LaCu$_2$Si$_2$(100) surface in I4/mmm, 6.2 Å thin film by PBEsol → mean nearest-neighbour distance 2.514 angstrom, slab thickness between the outermost nuclei 4.303 angstrom, shortest interatomic distance 2.348 angstrom
Cu$_3$Sn, (0001)-oriented film, thickness ≈ 8 Å, Ir substituted for the outermost Sn by HSEsol → calculated VBM–CBM gap 0.0 eV
α-LiAlO2 in R-3m by MACE-MPA-0 (machine-learned potential) → bulk elastic modulus 158 GPa
Sb$_4$Se$_3$Te$_3$ in C2/m by PET-MAD-S 1.6+D3(BJ) (machine-learned potential) → volume per atom 30 Å3/atom
GeSi$_3$O$_8$ in C2, neutral $\mathrm{O_{i}}$ defect, 24-atom supercell, referenced to the pure elements by PBE → ΔE$_f$ 1.9 eV
Hf2Se3S in Cm, sheet, 2 layers by PBE0@PBE → calculated minimum vertical band gap 1.987 eV [measured: bulk Hf2Se3S (alloy, P-3m1): band gap = 1.35 eV (300 K, optical absorption edge)]
CoCuAl$_2$ in Cmmm by LDA → cell length a 4.918 angstrom, b-axis lattice constant 8.388 angstrom, cell length c 7.940 angstrom
Mg$_3$Si$_2$GeN$_3$P$_3$ in P31m by MACE-MPA-0 (machine-learned potential) → volume per atom 16 Å3/atom
W$_2$S$_3$Te in Pmn2$_1$ by PBE+D3(BJ) → isotropic shear modulus μ (Hill approximation) 45.70 GPa, E$_{Hill}$ 109.2 GPa, VRH Poisson's ratio 0.195, direction-averaged hole mass m$_h$ (harmonic mean) 0.826 mₑ
Cd$_2$Zn$_3$S$_3$Se$_2$(11-20) surface in R3m, 4.0 Å thin film by LDA (remark: doubtful: it includes the strain energy of another functional's geometry) → surface energy γ 0.4 J/m2
Si$_4$GeC$_3$ in P-43m by PBE+D3 (remark: doubtful) → density of states within about 0.4 eV of the Fermi energy 0.099 states/eV per atom
Mg$_2$Zn in C2/m by PBEsol → cell length a 10.31 angstrom, b-axis lattice constant 3.120 angstrom, cell length c 7.783 angstrom, mass per unit volume 3.279 g cm⁻³, mean nearest-neighbour distance 2.777 angstrom, angle between the a and c axes of the conventional cell 112.8 °
BiCl$_4$ in Cmmm by PBE+D3(BJ) → cell length a 7.674 angstrom, b-axis lattice constant 9.419 angstrom, cell length c 3.992 angstrom, mass per unit volume 4.038 g cm⁻³, mean nearest-neighbour distance 2.620 angstrom, mean interatomic distance between bismuth and its 6 nearest neighbouring atoms 2.669 angstrom
TiWAl(001) surface in Fmm2, 20.9 Å thin film by WC → density of states within about 0.2 eV of the Fermi energy 0.997 states/eV per atom
Al$_2$Ga$_4$Se$_5$S, atomically thin sheet by PBE0@PBE (remark: doubtful) → ionization energy 6.8 eV
CoAuAgGa in P4mm, (110) surface, 6.1 Å film by PBEsol → density of states within about 0.2 eV of the Fermi energy 0.730 states/eV per atom
SnSi$_5$C$_4$Ge$_2$ in P3m1, neutral $\mathrm{V_{Ge}}$ defect (3-fold site), 48-atom supercell by PBE → density of states within about 0.4 eV of the Fermi energy 0.142 states/eV per atom
ZnCd$_2$S$_3$ in Cmc2$_1$ by PET-OMat-S (machine-learned potential) → ΔH$_f$ -0.7 eV/atom
TaMoSe$_4$ in P-6m2, $\mathrm{P_{Se}}$ defect (next to 3 Ta), substitution level 1/16 by PBE+D3(BJ) → cell length a 3.350 angstrom, cell length c 12.59 angstrom, doped-site bond distance d$_{avg}$, averaged over the 3 nearest neighbours 2.437 angstrom, change in cell volume per atom -0.690 %
Mg$_3$ZnO$_4$ in Pm-3m, $\mathrm{Ag_{Zn}}$ defect, substitution level 1/4 by PBE → ΔE$_{sub}$ 3.5 eV
GeSnO$_4$ in Cmmm, neutral $\mathrm{Ge_{Sn}}$ defect, 24-atom supercell, referenced to the pure elements by PBEsol → ΔE$_f$ 0.1 eV
Zn$_2$SeTe(11-20) surface in P3m1, 8.4 Å thin film by PET-OMat-S (machine-learned potential) → surface energy γ 0.2 J/m2
PtNiGe2 in P21/m, (010) surface, 3.6 Å film by PBEsol → surface energy γ 1.2 J/m2
FeB-type TiSi(100) surface in Pnma, 9.8 Å thin film by LDA → density of states within about 0.2 eV of the Fermi energy 0.612 states/eV per atom
AlNbO$_4$ in Cmc2$_1$ by PBEsol → electron effective mass 2.17 mₑ
Ni$_2$GeSi in Pmc2$_1$ by PBE → ΔH$_f$ -0.4 eV/atom
IrRh$_2$Al$_3$(001) surface in C2/m, 19.0 Å thin film by WC → calculated VBM–CBM gap 0.0 eV
MgZnO$_2$ in P3m1, $\mathrm{Cu_{Zn}}$ defect (site 2 of 2), substitution level 1/8 by HSE06 → calculated largest energy gap near the Fermi level 1.622 eV, calculated occupied-unoccupied gap 0.000 eV, net μ$_{spin}$ per cell 1 Bohr magnetons, maximum site-projected spin moment 0.624 Bohr magnetons [measured: MgZnO2 (alloy, P63mc): band gap = 4.5 eV (film)]
Ta3N5, (001) film, about 10 Å thick, with Nb for the outermost Ta by PBE → ionization energy 4.6 eV
WMoGe$_2$Si$_2$ in Cm, neutral $\mathrm{Ge_{Si}}$ defect (next to 5 Ge, 2 Mo and 3 W), 36-atom supercell, referenced to the pure elements by PET-MAD-S 1.6 (machine-learned potential) → ΔE$_f$ 0.6 eV
AlBN$_2$ in P3m1 by r2SCAN+rVV10 → calculated VBM–CBM gap 4.8 eV
chalcopyrite ZnSiP$_2$ in I-42d by MACE-MPA-0 (machine-learned potential) → bulk elastic modulus 92 GPa [measured: bulk modulus = 97.5 GPa (powder)]